Computed values

MACE-MPA-0 (machine-learned potential) run on Ta3SeS3 (space group Cm) finished: atomic volume = 18.1 A^3/atom
LAK run on Mg7Al (space group P-6m2), neutral Al vacancy, 48-atom cell finished: DOS near E_F (about ±0.4 eV) = 0.351 states/eV per atom
GGA-PBEsol run on PdSn4 (space group Ccce) finished: cell length a = 6.428 Å, lattice parameter b = 11.44 Å, c = 6.410 Å, density ρ = 8.194 g/cm3, mean NN distance = 2.779 Å, shortest nearest-neighbor distance = 2.779 Å; vs lab value: a = 6.441 Å (298 K, Bond X-ray diffractometry, on the paper's own axes)
LDA run on tantalum molybdenum sulfide TaMo3S8 (space group P-6m2, hexagonal), Cl atom occupying a S lattice site (site 3 of 4), 1 in 24 finished: DOS near E_F (about ±0.4 eV) = 0.333 states/eV per atom
PET-MAD-S 1.6+D3(BJ) (machine-learned potential) run on (11-20) ordered AgBr0.5I0.5 surface (space group R3m, rhombohedral), 6.7 Å film finished: surface energy = 0.18 J m-2
PBE+D3 run on 2H-SnS2 (space group P-3m1, trigonal), 2D form, 3 layers finished: calculated bandgap = 1.51 eV; vs lab value: SnS2 (P-3m1): band gap 2.27 eV (monolayer)
rev-vdW-DF2 run on (11-20) wurtzite InSb surface (space group P63mc, hexagonal), 4.6 Å film finished: calculated bandgap = 1.32 eV; vs lab value: bulk InSb (ZnS type, F-43m): band gap 0.17 eV (298 K)
LDA run on TiMoN2 (space group P-3m1), (10-10) surface, 7.4 Å film finished: DOS near E_F (about ±0.2 eV) = 0.571 states/eV per atom
GGA-PBE run on potassium yttrium platinum phosphide KYPt2P2 (space group Pmm2, orthorhombic), neutral missing P atom (site 1 of 2), 24-atom cell, from the pure elements finished: formation energy = 1.86 eV
GGA-PBE run on barium titanium oxide Ba2TiO4 (space group I4/mmm, tetragonal), neutral missing Ti atom, 35-atom cell finished: total spin magnetic moment of the cell = 4.001 μ_B, highest spin moment of any atom = 0.492 μ_B
optB88-vdW run on hafnium titanium nitride HfTi2N3 (space group P-3m1, trigonal), vanadium atom occupying a Ti lattice site, 1 in 8 (remark: doubtful: it includes the strain energy of another functional's geometry) finished: substitutional energy = 1.60 eV
GGA-PBEsol run on PdNi (space group R-3m), (11-20) surface, 6.7 Å film (remark: doubtful: it includes the strain energy of another functional's geometry) finished: surface energy = 2.26 J m-2
PET-OMat-S+D3(BJ) (machine-learned potential) run on Mo3S5Se (space group Cm), sheet, 1 layer finished: energy of cleavage = 0.50 J m-2
r²SCAN run on (11-20) GeC5 surface (space group P3m1, trigonal), 8.3 Å film finished: mean NN distance = 1.567 Å, extent of the slab's atomic coordinates along the surface normal = 9.061 Å, shortest nearest-neighbor distance = 1.384 Å
r²SCAN run on 3R-WS2, 2D form, 2 layers (remark: doubtful) finished: electron affinity χ = 3.96 eV
MACE-MPA-0+D3(BJ) (machine-learned potential) run on (100) rutile TiO2 surface (space group P42/mnm, tetragonal), 13.8 Å film finished: surface energy = 1.03 J m-2; vs lab value: TiO2 (rutile, P42/mnm): mean surface energy 2.2 J/m² (anhydrous surface)
PET-MAD-S 1.6 (machine-learned potential) run on Zr3NbC4 (space group R-3m), B substituting for C (next to 6 Zr), 1 in 16 finished: substitutional energy = 1.45 eV
r²SCAN run on Pd3P2S8 (space group P-3m1, trigonal), 2D form, 1 layer finished: calculated bandgap = 2.06 eV; vs lab value: Pd3P2S8 (P-3m1): optical gap 2.57 eV (nanostructure, 2 layers, UV-Vis absorption onset)
GGA-PBEsol run on ordered CdS0.5Se0.5 (space group R3m, rhombohedral), neutral missing Se atom (site 1 of 2), 32-atom cell, from the pure elements finished: formation energy = 2.63 eV
LDA run on ordered GeS1.5Se0.5 (space group R-3m, rhombohedral) (remark: doubtful: differences from other cells or methods may come from unequal k-meshes, smearings or other settings) finished: elastic tensor component C44 = 24.80 GPa
MACE-MPA-0 (machine-learned potential) run on (010) In2GaSb2As surface (space group Cm, monoclinic), 4.5 Å film finished: surface energy = 0.35 J m-2
LDA run on intermetallic Ni3Sn2Bi2 (space group C2/m, monoclinic) finished: DOS near E_F (about ±0.2 eV) = 0.459 states/eV per atom
r²SCAN run on W2CSi (space group P63/mmc, hexagonal), neutral missing Si atom, 32-atom cell (remark: doubtful: the cells may differ in a second way, such as a distortion that only some of them made, so their differences needn't come from the stated change) finished: DOS near E_F (about ±0.4 eV) = 0.410 states/eV per atom
GGA-PBEsol run on ordered RuGe0.5Si0.5 (space group P4/mmm, tetragonal) finished: cell length a = 2.952 Å, c = 5.934 Å, density ρ = 9.727 g/cm3, mean NN distance = 2.546 Å, shortest nearest-neighbor distance = 2.531 Å